DFT results

Ba2LaRuO6 (R-3), [11-20] axis strained uniaxially by -1% by PET-OMat-S (machine-learned potential) (remark: not the ground state) -> atomic volume 16 Å3/atom [lab value: unstrained Ba2LaRuO6 (P-1): volume = 15.59 Å³/atom (diffraction)]
Ca3SbCl3 (Pm-3m) by MACE-MPA-0 (machine-learned potential) -> ν_VRH 0.227, polycrystalline P-wave velocity 4.854 km/s, aggregate shear-wave velocity VS 2.884 km/s, Debye temperature (elastic) 303.0 K